crystal & space group & case & theory & result & experiment \\
\hline
zircon-type LuVO4 & - & +1% uniaxial strain along [110] & HSE06 hybrid DFT & calculated bandgap 4.48 eV & unstrained LuVO4 (I41/amd): band gap = 3.76 eV (optical absorption) \\
MoN2F4 & P-1 & - & HISS & net spin moment 0.29 Bohr magnetons per atom & - \\
Nb4CuGaC2 & P-6m2 & - & r2SCAN meta-GGA & ΔE_f -0.47 eV/atom & - \\
RbMgAsBr3Cl3 & P1 & - & DFT (PBEsol) & arithmetic mean of the Voigt and Reuss shear moduli 6.16 GPa; Hill-averaged Young's modulus 16.32 GPa; highest Γ-point phonon frequency of the simulation cell 302.8 cm⁻¹; mixing energy relative to RbMgAsCl6 and RbMgAsBr6 in the P312 structure -0.080 meV per atom; Poisson's ratio (Hill) 0.325; longitudinal wave velocity of the polycrystalline aggregate 2.771 km/s & - \\